DFT results

Q: What does SevenNet-l3i5 (machine-learned potential) give for PbMgSSe in P4/mmm?
A: The formation energy per atom is -0.77 eV per atom.

Task: estimate the rev-vdW-DF2 result for monoclinic Ge8SSe7 in Pm (-2.4% uniaxial strain along [010]).
Answer: longest Se–X distance (X = first-shell neighbor) 2.613 Å and mean strain normal to the load axis 1.113 %

Q: What does DFT (LDA) give for monoclinic Ge2HfN4 in Pm (remark: doubtful: it includes the strain energy of another functional's geometry)?
A: The formation energy per atom is -0.80 eV per atom.

Task: estimate the DFT (LDA) result for cristobalite-like GeSe2 in I-42d (-2.4% uniaxial strain along [100], other dimensions held).
Answer: theoretical minimum direct band gap 1.504 eV
Experimentally, unstrained GeSe2 (P21/c) has a band gap of 2.5 eV (crystalline).

Q: What does PBE+D3(BJ) give for trigonal SSeTi in P3m1 (remark: doubtful)?
A: The DOS within ~0.2 eV of EF is 0.273 states/eV per atom.

Q: What does r2SCAN+rVV10 give for cubic lanthanum oxide fluoride in F-43m?
A: The bulk modulus is 133 GPa.

Q: What does PET-OMat-S (machine-learned potential) give for orthorhombic ClFRb2 in Pma2 (-1.5% uniaxial strain along [100])?
A: The V/N is 32.9 Å^3/atom.

Q: What does rVV10 give for LuPbAsI2 in P-6m2?
A: The softest optical mode frequency at q = 0 (negative if unstable) is -65.32 cm-1.

Task: estimate the hybrid DFT (HSE06) result for luzonite-type As4GaIn3 in P-43m.
Answer: theoretical minimum direct band gap 0.580 eV
In experiments on As4GaIn3 (alloy, F-43m), the band gap is 0.57 eV (13 K, photoluminescence).

Q: What does DFT (r2SCAN) give for MnNiB2P2 in Pm?
A: The theoretical band gap is 0.00 eV.

Task: estimate the DFT (PBEsol) result for zinc blende cadmium(II) telluride (-1% biaxial strain in the (001) plane).
Answer: theoretical minimum direct band gap 0.637 eV
As measured, unstrained CdTe (F-43m) has a band gap of 1.5 eV (bulk).

Task: estimate the DFT (PBEsol) result for thallium indium sulfide-III.
Answer: bulk modulus 54 GPa

Task: estimate the DFT (PBEsol) result for cubic BF4SSc in F-43m.
Answer: formation energy per atom -2.30 eV per atom

Q: What does DFT (LDA) give for monoclinic Hf3Si4Zr in Pm (at 2 GPa)?
A: The V/N is 16.3 Å^3/atom.

Q: What does DFT (PBE) give for tetragonal lithium hexafluoromolybdate(IV) (Li2MoF6) in P42/mnm?
A: The V/N is 11.7 Å^3/atom.
In experiments on it, the volume is 11.21 Å³/atom (diffraction).

Task: estimate the SCAN result for diamond cubic elemental silicon.
Answer: shear modulus (VRH average) 69.12 GPa, Young's modulus (Voigt–Reuss–Hill average) 167.6 GPa, elastic tensor component C11 167.2 GPa, elastic tensor component C12 62.14 GPa and elastic tensor component C44 83.06 GPa
As measured, it has a shear modulus of 66.5 GPa, a Young's modulus of 160 GPa (roughly), a C11 of 165.7 GPa (diamond cubic, single crystal, 300 K, picosecond acoustics phonon imaging), a C12 of 63.94 GPa (cubic, single crystal, 298 K) and a C44 of 80 GPa (cubic).

Task: estimate the DFT (r2SCAN) result for orthorhombic Mg2O6VY in Cmcm.
Answer: maximum local spin moment 0.000 μ_B

Task: estimate the DFT (PBEsol) result for a sheet of BiSbTe3.
Answer: E_vac − E_VBM 5.22 eV

Q: What does RPBE give for tetragonal NaRbS in P4/nmm?
A: The formation energy per atom is -1.15 eV per atom.

Task: estimate the DFT (PBEsol) result for orthorhombic C2VW in Pmm2 (+1.2% shear strain between [001] and [100]).
Answer: DOS within ~0.2 eV of EF 0.744 states/eV per atom, average band velocity magnitude at EF 2.947 10⁵ m/s, E_strain 0.838 meV/atom and shearing stress 2.292 GPa

Task: estimate the r2SCAN+rVV10 result for orthorhombic BaO2S2SrZn2 in Amm2 (-2.25% biaxial strain in the (001) plane, other dimensions held).
Answer: directionally averaged hole effective mass (harmonic mean) 0.679 m_e

Task: estimate the DFT (PBE) result for a sheet of CaCdCl4.
Answer: electron affinity (EA) 3.79 eV

Q: What does SevenNet-0 (machine-learned potential) give for rhombohedral Ba3Ge2SiSn3 in R32?
A: The V/N is 32.8 Å^3/atom.

Task: estimate the DFT (PBEsol) result for tetragonal BaO2 in I4/mmm.
Answer: electron effective mass m* 0.56 m_e

Q: What does DFT (PBE) give for tetragonal Fe2Ge2La in I4/mmm (on the lattice of LaFe2Si2)?
A: The DOS within ~0.2 eV of EF is 0.831 states/eV per atom, the Drude plasma energy ħω_p averaged over directions is 3.326 eV, the unscreened plasma energy in the basal plane is 2.549 eV, the Drude plasma frequency for light polarized along c is 4.493 eV, the orientationally averaged ρλ figure of merit is 14.35 10⁻¹⁶ Ω m² and the basal-plane ρλ is 21.58 10⁻¹⁶ Ω m².

Task: estimate the DFT (PBE) result for CoAgGa in P3m1 (spins alternating (10-10) planes).
Answer: DOS within ~0.4 eV of EF 0.936 states/eV per atom, maximum local spin moment 1.044 μ_B and energy relative to the ferromagnetically initialized state 59.38 meV per Co atom

Task: estimate the DFT (LDA) result for Zn3PbO4 in R3m.
Answer: electron effective mass m* 0.18 m_e

Q: What does PW91 give for rhombohedral HgMgS5Zn3 in R3m?
A: The theoretical band gap is 1.01 eV.

Q: What does DFT (PBEsol) give for monoclinic HfSe4V in P2/m (+1.5% biaxial strain in the (100) plane)?
A: The magnetization M is 0.19 μ_B/atom.

Q: What does DFT (PBE) give for Zr2TiSnS8 in C2/m (C2/m order with 33% unlike pairs)?
A: The V/N is 23.2 Å^3/atom.

Task: estimate the DFT (LDA) result for monoclinic PbSeSnTe in Pm (remark: doubtful: it includes the strain energy of another functional's geometry).
Answer: formation energy per atom -0.34 eV per atom

Task: estimate the r2SCAN+D3(BJ) result for orthorhombic zirconium(IV) fluoride (ZrF4) in Ccce (at 6 GPa) (remark: doubtful).
Answer: electron effective mass m* 3.14 m_e